{"compound": "CaGa2S2Se2", "space_group": "Cccm", "method": "optB88-vdW", "hole mass (harmonic mean over directions) [m_e]": 0.679}
{"compound": "SrHgAsI", "space_group": "R-3m", "method": "vdW-DF3-opt1", "remark": "without LO-TO splitting", "top optical phonon [cm-1]": 163}
{"compound": "Ba2Cd2OP2", "space_group": "I4/mmm", "method": "hybrid DFT (HSE06)", "calculated smallest direct gap [eV]": 0.498, "shear modulus (Hill average) [GPa]": 27.60, "Young's modulus (Hill average) [GPa]": 70.08, "elastic constant C11 [GPa]": 104.6, "elastic constant C12 [GPa]": 52.61, "elastic constant C13 [GPa]": 20.20}
{"compound": "MoPRu", "space_group": "P-62m", "method": "rMS-RPBEl", "remark": "doubtful: the average over energy may be far from the value at the Fermi level itself, and can even change the other way", "density of states within about 0.2 eV of the Fermi level [states/eV per atom]": 0.929}
{"compound": "Cu3HgTi4", "space_group": "I4/mmm", "method": "hybrid DFT (HSE06)", "density of states within about 0.2 eV of the Fermi level [states/eV per atom]": 0.924}
{"compound": "AgPdCuSn", "space_group": "I-4m2", "method": "vdW-DF2", "resistivity times mean free path, ρλ (in the basal plane) [10⁻¹⁶ Ω m²]": 10.59, "resistivity times mean free path, ρλ (along c) [10⁻¹⁶ Ω m²]": 10.28}
{"compound": "WSSe", "space_group": "R3m", "system": "+1.5% biaxial strain in the (0001) plane, other dimensions held", "method": "r²SCAN+D3(BJ)", "mean distance to the nearest neighbour [Å]": 2.461, "shortest distance from W to its first shell of neighbours [Å]": 2.423, "longest distance from W to its first shell of neighbours [Å]": 2.535}
{"compound": "BiO5Ta", "space_group": "P4/n", "method": "r²SCAN+D3(BJ)", "lowest optical phonon at the zone centre (negative if imaginary) [cm⁻¹]": 32.71}
{"compound": "Zr4In2BN", "space_group": "P-3m1", "method": "DFT (r2SCAN)", "resistivity from phonons at 300 K (in the basal plane) [μΩ cm]": 25.47, "resistivity from phonons at 300 K (along c) [μΩ cm]": 87.13, "electron-phonon coupling constant λ": 0.318, "electrons' mean free path at 300 K [nm]": 6.516}
{"compound": "RhW3", "space_group": "Immm", "system": "on the lattice of W3Ag", "method": "DFT-LDA", "density of states within about 0.2 eV of the Fermi level [states/eV per atom]": 0.973, "mean Fermi velocity [10⁵ m/s]": 3.377}
{"compound": "hexagonal FeInO3", "method": "DFT (r2SCAN)", "remark": "not the ground state", "volume [Å³/atom]": 11.9, "experiment": "volume 11.67 Å³/atom (296 K, diffraction)"}
{"compound": "MoNbS3Se", "space_group": "P3m1", "method": "r²SCAN+rVV10", "volume [Å³/atom]": 19.4}
{"compound": "Ge5SSeTe3", "space_group": "Cm", "system": "+1% biaxial strain in the (001) plane", "method": "PET-OMAD-S (machine-learned potential)", "energy relative to the unstrained cell [meV/atom]": 0.834, "mean in-plane stress, positive in tension [GPa]": 0.557}
{"compound": "Li3SSe3Ta", "space_group": "R3m", "method": "HSE06+BSE", "binding energy of the lowest direct exciton [eV]": 1.651, "energy of the lowest bright exciton [eV]": 2.621}
{"compound": "Cu2PtTi", "space_group": "I4/mmm", "method": "DFT (r2SCAN)", "calculated band gap [eV]": 0.00}
{"compound": "Au3Sr", "space_group": "R-3m", "method": "DFT (r2SCAN)", "density [g/cm³]": 11.67, "mean distance to the nearest neighbour [Å]": 2.887, "lattice constant a [Å]": 4.693, "lattice constant c [Å]": 15.19, "mean distance from the Au site to its 6 nearest neighbours [Å]": 2.861}
{"compound": "AgLaTe", "space_group": "P4/nmm", "system": "+1.5% uniaxial strain along [100], other dimensions held", "method": "PET-MAD-S 1.6 (machine-learned potential)", "remark": "without LO-TO splitting", "top optical phonon [cm-1]": 128}
{"compound": "HfO4Sn", "space_group": "Pnc2", "method": "hybrid DFT (HSE06)", "remark": "doubtful: it includes the strain energy of another functional's geometry", "energy of mixing from SnO2 and HfO2 in the Pbcn structure [meV/atom]": 14.57}
{"compound": "AlTe", "space_group": "Fmm2", "method": "vdW-DF-C09", "volume [Å³/atom]": 31.0}
{"compound": "Ni2In", "space_group": "Fd-3m", "method": "DFT-LDA", "density of states within about 0.2 eV of the Fermi level [states/eV per atom]": 1.208, "shear modulus (Hill average) [GPa]": 33.85, "Young's modulus (Hill average) [GPa]": 95.40, "elastic constant C11 [GPa]": 215.7, "elastic constant C12 [GPa]": 154.2, "elastic constant C44 [GPa]": 36.11}
{"compound": "InGaZnO4", "space_group": "R3m", "system": "+2% uniaxial strain along [0001], other dimensions held", "method": "DFT (PBEsol)", "calculated band gap [eV]": 1.06, "experiment": "unstrained InGaZnO4 (R-3m): band gap 3.27 eV (powder, optical gap)"}
{"compound": "Na2TiTeO6", "space_group": "R3", "system": "-2.4% biaxial strain in the (0001) plane", "method": "HSE06+BSE", "binding energy of the lowest direct exciton [eV]": 1.027, "energy of the lowest bright exciton [eV]": 3.760, "refractive index at 589 nm with excitons": 2.021}
{"compound": "Be2CdTe4Zn", "space_group": "P3m1", "method": "DFT (r2SCAN)", "calculated smallest direct gap [eV]": 1.877}
{"compound": "Cd2Mg3O5", "space_group": "C2/m", "method": "DFT (r2SCAN)", "mean distance from the Cd site to its 6 nearest neighbours [Å]": 2.305}
{"compound": "RhSn2", "space_group": "Fm-3m", "method": "HISS", "lowest optical phonon at the zone centre (negative if imaginary) [cm⁻¹]": 145.1}
{"compound": "HgMg4S5", "space_group": "R3m", "method": "PET-MAD-S 1.6 (machine-learned potential)", "elastic constant C44 [GPa]": 17.07, "Poisson's ratio (Hill average)": 0.351, "longitudinal speed of sound in a polycrystal [km/s]": 5.039, "transverse speed of sound in a polycrystal [km/s]": 2.415, "elastic Debye temperature [K]": 282.7}
{"compound": "CN2Zr3", "space_group": "P-3m1", "system": "on the lattice of Ti3CN2", "method": "hybrid DFT (HSE06)", "density of states within about 0.2 eV of the Fermi level [states/eV per atom]": 0.214}
{"compound": "AgAuGeMgS4", "space_group": "I-4", "method": "DFT (PBEsol)", "energy of formation [eV/atom]": -0.48}
{"compound": "H6Hf2Te3Ti", "space_group": "Cm", "method": "HISS+SOC", "remark": "doubtful", "calculated band gap [eV]": 0.63}
{"compound": "La6MoO12", "space_group": "R-3", "method": "DFT (r2SCAN)", "hole mass (harmonic mean over directions) [m_e]": 2.814}
{"compound": "Hf2Pt2Se7Te", "space_group": "P3m1", "system": "at 2 GPa", "method": "r²SCAN+rVV10", "change in volume [%]": -5.835}
{"compound": "2H-SiC", "space_group": "P63mc", "system": "-4.5% uniaxial strain along [0001]", "method": "hybrid DFT (HSE06)", "calculated smallest direct gap [eV]": 4.758, "experiment": "unstrained SiC (cubic, F-43m): smallest direct gap 6.0 eV (300 K)"}